At the PBEsol level, W2Se5O [I4/mmm] shows a volume of 25.9 Å³/atom. At the PBEsol level, ordered TaW₀.₅Mo₀.₅ [F4̄3m] shows a volume of 16.4 Å³/atom. At the optB86b-vdW level, Rb₂CAs₂ [C2/m] shows a volume of 34.2 Å³/atom. According to LDA, Pb2CdI6 [P-31m] (-1.5% biaxial strain in the (0001) plane) has a volume of 37.2 Å³/atom. In experiments on TaC (Fm-3m), the volume is 11.04 Å³/atom (diffraction). At the LDA level, rock-salt TaC [Fm-3m] shows a volume of 10.8 Å³/atom. At the r2SCAN-L level, NbTiC₂ [R3̄m] shows a volume of 10.7 Å³/atom. Experimentally, VP (P63/mmc) has a volume of 13.62 Å³/atom (diffraction). According to CHGNet 0.3.0 (machine-learned potential), VP [I4₁md] has a volume of 13.3 Å³/atom. According to r²SCAN, ZrHfMg₂N₄ [P2/m] (+1.2% isotropic strain within the (010) plane) has a volume of 11.5 Å³/atom. At the PBEsol level, stannite ZnCu₂SiTe₄ (at a pressure of 1.5 GPa) shows a volume of 25.4 Å³/atom. According to rev-vdW-DF2, ZrHfS3Se [P3m1] has a volume of 22.9 Å³/atom. According to PBEsol, Al₂SrTe₄ [P4/nbm] has a volume of 31.9 Å³/atom. At the MACE-MPA-0+D3(BJ) (machine-learned potential) level, double perovskite LiBa2ReO6 [Fm-3m] shows a volume of 13.6 Å³/atom. Experiment gives NiHf2 (I4/mcm) a volume of 17.95 Å³/atom (diffraction). According to r2SCAN+SOC, NiHf₂ [I4/mcm] has a volume of 17.7 Å³/atom. At the PBEsol level, MgLuScIn [F-43m] shows a volume of 22.8 Å³/atom. At the PBEsol level, Cu2CdGeSSe3 [Cm] (at 3 GPa) shows a volume of 20.9 Å³/atom. According to PBEsol, Hf₂CaSrO₆ [Pmc2₁] has a volume of 13.0 Å³/atom. At the PET-OMat-S (machine-learned potential) level, InAg₂Hf [P2/m] shows a volume of 20.4 Å³/atom. At the MACE-MPA-0 (machine-learned potential) level, θ-MnN [I4/mmm] (-1.5% uniaxial strain parallel to [110]) shows a volume of 9.0 Å³/atom. According to PBEsol, Ga₃B₄P₇ [I4̄m2] (-1% isotropic strain within the (100) plane) has a volume of 14.6 Å³/atom. At the HSE06 level, FeNbTa [Imma] shows a volume of 15.4 Å³/atom. At the PBEsol level, HfW₂Si₂C₅ [P3m1] shows a volume of 12.3 Å³/atom. According to PBEsol, ordered YSn₀.₂₅Ge₀.₇₅ [Cm] has a volume of 23.2 Å³/atom. According to AFQMC, rock-salt BaO [Fm3̄m] (at a pressure of 2 GPa) has a volume of 20.7 Å³/atom. At the LDA level, Al₄PAs₂Sb [R3m] shows a volume of 23.5 Å³/atom.